Measurements on La4Ni3O10 (Cmce) find a volume of 12.16 Å³/atom (diffraction). According to LDA, orthorhombic La4Ni3O10 (Cmce, orthorhombic) has a volume per atom of 11.3 Å³/atom. In experiments on DyVO4 (I41/amd), the band gap is 3.65 eV (powder, diffuse reflectance). At the r²SCAN+D3 level, zircon-type DyVO4 (remark: 4f levels left out) shows a calculated bandgap energy of 3.35 eV. When MnAs (P63/mmc) is measured, the ordered moment is 3.5 μB (NiAs type, powder, for Mn, 130 K, magnetic form factor extrapolated to zero scattering vector, neutron diffraction) and the ordered moment is 0.23 μB (NiAs type, for As, induced, antiparallel to Mn moment, neutron diffraction). According to r²SCAN0, alpha-MnAs has a spin contribution to the Mn magnetic moment of 4.29 Bohr magnetons and a spin contribution to the As magnetic moment of 0.33 Bohr magnetons. As measured, Bi2O2Se (I4/mmm) has a = 3.89 Å (body-centred tetragonal layered, X-ray diffraction). At the PBEsol level, tetragonal Bi2O2Se (I4/mmm, tetragonal) shows an a of 3.875 Å and a c-axis length of 12.158 Å. At the r²SCAN+D3 level, hexagonal PrNi5 (P6/mmm, hexagonal) (remark: 4f moments left out) shows a spin contribution to the Ni magnetic moment of 0.49 Bohr magnetons. At the r²SCAN+D3 level, schafarzikite (FeSb2O4) (remark: D3 may have made this false) shows a calculated bandgap energy of 0.14 eV. When NbSn0.3333 (alloy, Pm-3n) is measured, the formation enthalpy is -21.59 kJ/mol (298 K, Knudsen effusion mass spectrometry at high temperature). According to r²SCAN0, A15 Nb3Sn (Pm-3n) has a ΔEf of -0.33 eV per atom. When Na2Ga2GeS6 (Fdd2) is measured, the band gap is 3.29 eV (orthorhombic). According to r²SCANh, orthorhombic Na2Ga2GeS6 (Fdd2, orthorhombic) has a calculated bandgap energy of 3.93 eV. At the r²SCAN0 level, trirutile CoSb2O6 shows a Debye temperature of 606 K. Experimentally, HgSO4 (Pmn21) has a formation enthalpy of -707.4 kJ/mol, or -1.222 eV/atom (powder, standard thermochemical table). According to PBEsol, HgSO4 (Pmn21) has a ΔEf of -1.10 eV per atom. When CaF2 (Fm-3m) is measured, a = 5.463 Å. At the HSE06+D3 level, alpha-CaF2 shows an a of 5.417 Å. Experiment gives LaH2 (Fm-3m) a volume of 15.17 Å³/atom (diffraction). At the BLYP level, cubic LaH2 shows a volume per atom of 15.7 Å³/atom. According to BEEF-vdW, cementite (Fe3C) (Pnma, orthorhombic) has a spin contribution to the Fe magnetic moment of 2.03 Bohr magnetons. Measurements on Be2SiO4 (R-3) find a static permittivity of 6.21 (phenacite, single crystal, at 1 MHz, average over directions, two-terminal with edge corrections). According to RPBE, rhombohedral Be2SiO4 (R-3, rhombohedral) has a static dielectric constant ε0 of 6.4. Experimentally, CuGaO2 (R-3m) has a = 2.977, c = 17.171 Å (delafossite). According to r²SCANh, alpha-CuGaO2 has an a of 2.960 Å and a c-axis length of 17.104 Å. In experiments on NaAsSe2 (gamma, monoclinic Pc), the band gap is 1.87 eV (powder, 300 K, diffuse reflectance). At the LC-ωPBE level, delta-NaAsSe2 (on the r2SCAN+rVV10 structure) shows a calculated direct band gap of 5.89 eV. At the PBE0 level, rock-salt BaSe (Fm-3m, cubic) shows an elastic tensor component C33 of 85.9 GPa, an elastic tensor component C44 of 16.7 GPa and an elastic tensor component C66 of 16.7 GPa. At the B3LYP level, K2NiF4-type Sr2RuO4 shows a ΔEf of -2.34 eV per atom. According to RPBE, monoclinic TaCl3 (C2/m, monoclinic) has a net magnetization of 0.00 μ_B/atom. Experimentally, BiTeCl (P63mc) has a band gap of 0.77 eV (an absorption edge that doping may raise slightly, at 5 K, by infrared transmission, on thin flakes). According to r²SCAN0, hexagonal BiTeCl (P63mc, hexagonal) has a calculated bandgap energy of 2.70 eV. In the lab, ZrCl3 (phase not stated) shows a formation enthalpy of -170.7 kcal/mol (298 K). According to revTPSS, hexagonal ZrCl3 (P63/mcm, hexagonal) (remark: it relaxed far from the starting structure) has a ΔEf of -1.82 eV per atom. In experiments on HfGeO4 (I41/a), a = 4.862 Å (scheelite, X-ray diffraction). According to vdW-DF-cx, HfGeO4 (I41/a) has an a of 4.858 Å and a c-axis length of 10.488 Å. At the r2SCAN level, monoclinic Tl2Hg3Te4 (C2/c, monoclinic) shows an a of 13.045 Å, a lattice parameter b of 7.418 Å, a c-axis length of 14.267 Å and a lattice parameter β of 117.31 °. Experiment gives LaRhO3 (Pnma) a band gap of 1.6 eV. According to LC-ωPBE, orthorhombic LaRhO3 (Pnma, orthorhombic) (on the r2SCAN structure) has a calculated direct band gap of 7.71 eV.